Calculated properties

Calculations on SiGa (space group I-4m2) with r²SCAN yield a volume per atom of 16.8 Å³/atom.
Calculations on AuLiSe (space group P4/mmm) with PET-OMAD-S (machine-learned potential) yield a volume per atom of 21.8 Å³/atom.
With PET-OMAD-S (machine-learned potential), we obtain for KLaHf2O6 (space group Amm2) (at 8 GPa, started as Cm) a volume per atom of 13.2 Å³/atom.
Calculations on CaHfNi4Si4 (space group C2/m) (+2% strain applied along the [100] axis) with PBEsol yield a volume per atom of 14.0 Å³/atom.
Calculations on AgInFe2Te4 (space group I-42m) (-1.5% biaxial strain in the (001) plane) with MACE-MPA-0 (machine-learned potential) yield a volume per atom of 31.0 Å³/atom.
With MACE-MPA-0 (machine-learned potential), we obtain for MgSnAs2 (space group R3m) a volume per atom of 28.7 Å³/atom.
With PBEsol, we obtain for SnAlAsSe (space group P4/mmm) a volume per atom of 22.0 Å³/atom.
Calculations on Al2NP (space group P-6m2) (under 6 GPa pressure) with PBE+D3(BJ) yield a volume per atom of 14.8 Å³/atom.
Calculations on Ti2CN (space group P4/mmm) with PBE yield a volume per atom of 9.9 Å³/atom.
With PBE+D3(BJ), we obtain for Sb4Se3SI4 (space group Pm) (+2% uniaxial strain along [100]) a volume per atom of 30.6 Å³/atom.
Experiment gives CsCuCl3 (P6122) a volume of 26.94 Å³/atom (diffraction). Calculations on high-temperature hexagonal CsCuCl3 with PET-OMat-S (machine-learned potential) yield a volume per atom of 27.9 Å³/atom.
Calculations on SrMnCoAs2 (space group I-4m2) (+0.8% biaxial strain parallel to (001)) with MACE-MPA-0 (machine-learned potential) yield a volume per atom of 19.0 Å³/atom.
When unstrained ScIn3 (Pm-3m) is measured, the volume is 22.18 Å³/atom (diffraction). With LDA, we obtain for L12 ScIn3 (+2% biaxial strain parallel to (001)) a volume per atom of 21.8 Å³/atom.
When V3Au (Pm-3m) is measured, the volume is 15.57 Å³/atom (diffraction). With MACE-MPA-0 (machine-learned potential), we obtain for A15 V3Au (space group Pm-3n) a volume per atom of 14.6 Å³/atom.
With SevenNet-l3i5+D3(BJ) (machine-learned potential), we obtain for TiSi4C5 (space group R3m) (under 2 GPa pressure) a volume per atom of 10.6 Å³/atom.
Calculations on ordered NbAs0.25P0.75 (space group C2) with PET-OMat-S (machine-learned potential) yield a volume per atom of 16.6 Å³/atom.
Calculations on ordered Rb0.5K0.5Cl (space group P4/mmm) (+1% strain applied along the [100] axis) with r²SCAN yield a volume per atom of 34.0 Å³/atom.
With CHGNet 0.3.0 (machine-learned potential), we obtain for LaSb2AlO6 (space group R3) (under 7.5 GPa pressure) a volume per atom of 13.1 Å³/atom.
With SevenNet-0 (machine-learned potential), we obtain for MgZn3O4 (space group Pmn21) a volume per atom of 12.4 Å³/atom.
In experiments on MoSi2 (I4/mmm), the volume is 13.42 Å³/atom (diffraction). With PBEsol, we obtain for β-MoSi2 a volume per atom of 13.2 Å³/atom.
Calculations on Na3V4Au (space group Pmmn) with PBE yield a volume per atom of 24.5 Å³/atom.
Calculations on ordered AgCl0.5Br0.5 (space group Imma) (+3.6% biaxial strain parallel to (001)) with GFN1-xTB (tight binding) yield a volume per atom of 23.9 Å³/atom.
As measured, unstrained CsAgF3 (I4/mcm) has a volume of 17.94 Å³/atom (diffraction). Calculations on CsAgF3 perovskite (space group I4/mcm) (+4.5% biaxial strain parallel to (001)) with PBE yield a volume per atom of 20.3 Å³/atom.
Calculations on BaTaO3 (space group Pm-3m) with PBEsol yield a volume per atom of 13.5 Å³/atom.